First-principles data

1. diaboleite (H4Pb2CuO4Cl2): PBEsol atomic volume 14.3 Å³/atom [expt.: volume = 14.63 Å³/atom (diffraction)]